Within LAK, vacancy-ordered double perovskite Rb₂WCl₆ (space group Fm3̄m, cubic) is found to have a density of electronic states g(E) within roughly 0.2 eV on either side of the Fermi level of 1.302 states/eV per atom.

Within DFT-r2SCAN, face-centered cubic sodium is found to have a density of electronic states g(E) within roughly 0.2 eV on either side of the Fermi level of 0.447 states/eV per atom, an avg. Fermi velocity vF of 11.08 10⁵ m/s, an intraband plasma frequency ωp (isotropic average) of 6.109 eV, a direction-averaged ρλ of 14.31 10⁻¹⁶ Ω m² and a total energy with respect to the body-centered cubic phase of -4.02 meV atom⁻¹. In the lab, Na (Im-3m) shows a plasma energy of 5.7 eV (by fitting optical data).

Within DFT-r2SCAN, alpha-tantalum hemicarbide (space group P3̄m1, trigonal) (-2.4% biaxial strain in the (0001) plane) is found to have a density of electronic states g(E) within roughly 0.2 eV on either side of the Fermi level of 0.215 states/eV per atom, an intraband plasma frequency ωp (isotropic average) of 3.931 eV, an intraband plasma frequency ωp (E ∥ ab) of 3.860 eV, a c-axis Drude plasma frequency of 4.069 eV, a direction-averaged ρλ of 21.26 10⁻¹⁶ Ω m² and a bulk resistivity × MFP, basal plane of 21.77 10⁻¹⁶ Ω m².

Within vdW-DF-C09, TiCd (space group P4/nmm) is found to have a density of electronic states g(E) within roughly 0.2 eV on either side of the Fermi level of 0.577 states/eV per atom.

Within DFT-PBE, tetragonal diplatinum silicide (+1% biaxial strain in the (001) plane) is found to have a density of electronic states g(E) within roughly 0.2 eV on either side of the Fermi level of 0.287 states/eV per atom, an avg. Fermi velocity vF of 9.181 10⁵ m/s, an energy difference ΔE with respect to the unstrained lattice of 3.074 meV atom⁻¹ and a mean in-plane normal stress in the tension-positive convention of 2.926 GPa.

Within DFT (LDA), ScZn (space group Fd3̄m, cubic) (on the lattice of LiZn) is found to have a density of electronic states g(E) within roughly 0.2 eV on either side of the Fermi level of 1.768 states/eV per atom and an avg. Fermi velocity vF of 2.136 10⁵ m/s.

Within optB86b-vdW, ScCdGe (space group P6₃mc, hexagonal) is found to have a density of electronic states g(E) within roughly 0.2 eV on either side of the Fermi level of 0.469 states/eV per atom.

InTe (space group Fm-3m) was studied in DFT-PBEsol, where its density of electronic states g(E) within roughly 0.2 eV on either side of the Fermi level equals 0.469 states/eV per atom and its avg. Fermi velocity vF equals 9.923 10⁵ m/s.

AlB2-type vanadium diboride (space group P6/mmm, hexagonal) (+1.5% uniaxial strain along [11-20]) was studied in DFT-r2SCAN, where its density of electronic states g(E) within roughly 0.2 eV on either side of the Fermi level equals 0.383 states/eV per atom, its avg. Fermi velocity vF equals 5.077 10⁵ m/s, its intraband plasma frequency ωp (isotropic average) equals 6.141 eV, its direction-averaged ρλ equals 7.236 10⁻¹⁶ Ω m², its energy difference ΔE with respect to the unstrained lattice equals 3.536 meV atom⁻¹ and its tension-positive uniaxial stress equals 9.671 GPa.

B1 lanthanum antimonide (-3% biaxial strain in the (001) plane) was studied in DFT-PBEsol (remark: doubtful), where its density of electronic states g(E) within roughly 0.2 eV on either side of the Fermi level equals 0.175 states/eV per atom.

Within DFT-PBE, Cr3Si-type Mo₃Al (on the lattice of Mo3Si) (remark: doubtful) is found to have a density of electronic states g(E) within roughly 0.2 eV on either side of the Fermi level of 0.389 states/eV per atom.

Within DFT-r2SCAN, Cr3Si-type V₃Au is found to have a density of electronic states g(E) within roughly 0.2 eV on either side of the Fermi level of 1.601 states/eV per atom.

rutile ruthenium dioxide (-0.5% uniaxial strain along [001]) was studied in DFT-PBEsol, where its density of electronic states g(E) within roughly 0.2 eV on either side of the Fermi level equals 0.575 states/eV per atom, its intraband plasma frequency ωp (isotropic average) equals 3.671 eV, its intraband plasma frequency ωp (E ∥ ab) equals 3.659 eV, its c-axis Drude plasma frequency equals 3.696 eV, its direction-averaged ρλ equals 11.53 10⁻¹⁶ Ω m² and its bulk resistivity × MFP, basal plane equals 11.83 10⁻¹⁶ Ω m². In experiments on RuO2 (P42/mnm), the plasma energy is 3.16 eV (in the basal plane, for light polarised along a, at 10 K and at room temperature, from optical reflectivity, on a single crystal). In experiments on unstrained RuO2 (P42/mnm), the plasma energy is 5.22 eV (Drude term of Drude-Lorentz fit, bulk).

InAuPdSb (space group P3m1, trigonal) (on the lattice of InAuCuSb) was studied in DFT (LDA), where its density of electronic states g(E) within roughly 0.2 eV on either side of the Fermi level equals 0.411 states/eV per atom and its avg. Fermi velocity vF equals 7.687 10⁵ m/s.

Within DFT (LDA), rutile rhodium dioxide is found to have a density of electronic states g(E) within roughly 0.2 eV on either side of the Fermi level of 0.583 states/eV per atom.

Na2CuO2 (space group I4/mmm) was studied in DFT-PBE, where its density of electronic states g(E) within roughly 0.2 eV on either side of the Fermi level equals 0.499 states/eV per atom, its spin polarization ratio near the Fermi energy equals -97.10 % and its max. atomic spin moment ms equals 0.366 μB.